Computed values

formula & symmetry & functional & remark & E$_{form}$ [eV atom⁻¹] & lab value \\
\hline
LiScTe2 & R-3m & r²SCAN & - & -1.39 & - \\
Ta$_{3}$W$_{6}$NbCo$_{2}$ & Immm & r²SCAN & - & 0.04 & - \\
Sr$_{2}$MgI$_{6}$ & C2/m & HSE & doubtful: it includes the strain energy of another functional's geometry & -1.72 & - \\
Ca3BrCl5 & Amm2 & optB88-vdW & - & -2.59 & - \\
Ca$_{2}$Au$_{2}$Ag$_{2}$SiGe$_{3}$ & C2 & HSE & - & -0.37 & - \\
LaInSe$_{2}$ & P2$_{1}$ & HSE & - & -1.51 & - \\
beta-WSnO$_{4}$ & - & GGA-PBEsol & - & -1.89 & WSnO4 (phase not stated): formation enthalpy = -1163 kJ/mol (298 K) \\
B$_{4}$N$_{2}$PAs & P3m1 & r²SCAN-L & - & -0.12 & - \\
TaSi2CGe2 & Imm2 & rev-vdW-DF2 & doubtful: it includes the strain energy of another functional's geometry & 0.29 & - \\
CH$_{2}$N$_{4}$ & P1 & LDA & doubtful: it includes the strain energy of another functional's geometry & -0.08 & formation enthalpy = 0.3511 eV/atom (quoted from the NIST WebBook) \\
In2SeBr4 & I4/mmm & LAK & - & -0.68 & - \\
Cs2SrMg2S4 & C2/m & PET-OMAD-S (machine-learned potential) & - & -1.55 & - \\
MgCdVO4 & Cm & r²SCAN+D3(BJ) & - & -2.23 & - \\
Cs2ZnCl4 & I4/mmm & PBEsol+D3(BJ) & - & -1.79 & Cs2ZnCl4 (Pnma): formation enthalpy = -1340.5 kJ/mol, or -1.9847 eV/atom (298.2 K, solution calorimetry) \\
Hf$_{2}$SnPbO$_{8}$ & C2 & MACE-MPA-0 (machine-learned potential) & doubtful & -2.48 & - \\
wurtzite-stannite copper zinc silicon selenide & - & PET-OMAD-S (machine-learned potential) & - & -0.39 & - \\